At the DFT-PBEsol level, Hg2SSe in R-3m shows a DOS near EF (about ±0.2 eV) of 0.494 states/eV per atom and an average Fermi velocity of 5.737 10⁵ m/s.
At the AM05 level, Ag2FBr in Amm2 (remark: doubtful: the cell's symmetry or starting geometry may have kept it from a lower structure) shows a DOS near EF (about ±0.2 eV) of 0.074 states/eV per atom.
According to DFT-PBEsol, BaNiS2 in P4/nmm (+2% strain applied along the [001] axis) has a DOS near EF (about ±0.2 eV) of 0.509 states/eV per atom.
According to AM05, 9R Li has a DOS near EF (about ±0.2 eV) of 0.495 states/eV per atom and an average Fermi velocity of 7.683 10⁵ m/s.
According to DFT-PBEsol, CaCoNiSb2 in I-4m2 has a DOS near EF (about ±0.2 eV) of 0.817 states/eV per atom, a spin polarisation of the electronic states near the Fermi level of -29.55 % and a highest spin magnetic moment among all atomic sites of 0.531 μ_B.
At the DFT-PBE level, Fe6AlSbN2 in I-42m (at the lattice parameters of Fe6AlAsN2) (remark: doubtful: the cell's symmetry or starting geometry may have kept it from a lower structure) shows a DOS near EF (about ±0.2 eV) of 0.742 states/eV per atom, a spin polarisation of the electronic states near the Fermi level of 20.73 % and a highest spin magnetic moment among all atomic sites of 1.227 μ_B.
At the DFT-PBEsol level, B20 MnSi in P213 (-1.5% biaxial strain in the (001) plane) shows a DOS near EF (about ±0.2 eV) of 0.673 states/eV per atom, a spin polarisation of the electronic states near the Fermi level of -40.78 % and a highest spin magnetic moment among all atomic sites of 0.932 μ_B. When unstrained MnSi (cubic B20, P213) is measured, the ordered moment is 0.4 μB (for Mn, 0 K).
According to DFT-PBEsol, PbZnSSe in P4/mmm (at the lattice parameters of PbCdSSe) has a DOS near EF (about ±0.2 eV) of 0.214 states/eV per atom and an average Fermi velocity of 6.969 10⁵ m/s.
According to DFT-PBE, Fe3Pt2Co3 in P-4m2 (-0.5% biaxial strain in the (001) plane) has a DOS near EF (about ±0.2 eV) of 0.968 states/eV per atom, a spin polarisation of the electronic states near the Fermi level of -59.44 %, a highest spin magnetic moment among all atomic sites of 2.785 μ_B, an energy relative to the unstrained structure of 0.518 meV atom⁻¹ and a half-trace of the in-plane stress tensor (compression negative) of -1.145 GPa.
At the DFT-PBE level, WNb3 in P4/mmm (biaxially strained by +1.6% in the (100) plane) shows a DOS near EF (about ±0.2 eV) of 1.056 states/eV per atom.
According to PBE+D3(BJ), AuO2 in Cmcm (biaxially strained by +3% in the (001) plane) has a DOS near EF (about ±0.2 eV) of 0.771 states/eV per atom, an energy relative to the unstrained structure of 13.01 meV atom⁻¹ and a half-trace of the in-plane stress tensor (compression negative) of 5.137 GPa.
At the DFT-PBEsol level, a 2D sheet of WZrS4 (at the lattice parameters of WMoS4) shows a DOS near EF (about ±0.2 eV) of 0.546 states/eV per atom.
According to DFT-PBEsol, Hf2Ta3C5 in R-3m has a DOS near EF (about ±0.2 eV) of 0.277 states/eV per atom.
According to PBE+D3(BJ), ZrTiSe2Te2 in P2/m (-1.6% biaxial strain in the (001) plane) has a DOS near EF (about ±0.2 eV) of 0.306 states/eV per atom, an energy relative to the unstrained structure of 4.081 meV atom⁻¹ and a half-trace of the in-plane stress tensor (compression negative) of -1.416 GPa.
According to PBE+D3(BJ), WMoP2Cl2 in P-6m2 has a DOS near EF (about ±0.2 eV) of 0.672 states/eV per atom, a Hill shear modulus of 32.12 GPa, a Young's modulus (Voigt–Reuss–Hill average) of 83.19 GPa, an elastic stiffness constant C11 of 156.0 GPa, an elastic stiffness constant C12 of 88.01 GPa and an elastic stiffness constant C13 of 32.97 GPa.
According to DFT (LDA), MnGaSe2I in P2/m (on the lattice of MnGaSe2Br) has a DOS near EF (about ±0.2 eV) of 0.512 states/eV per atom, a spin polarisation of the electronic states near the Fermi level of -23.71 % and a highest spin magnetic moment among all atomic sites of 3.637 μ_B.